rhombohedral La3O3(BO3) [R-3] | r2SCAN | V/N 15.8 Å^3/atom
Ti3Tc3Ge2Si [P-62m] | r2SCAN | V/N 14.6 Å^3/atom
hexagonal CaGaGe [P6_3/mmc] | r²SCAN+rVV10 | V/N 21.8 Å^3/atom [experiment: volume = 22.31 Å³/atom (diffraction)]
triclinic Fe5Al3O12 [P1] | PBE | V/N 9.7 Å^3/atom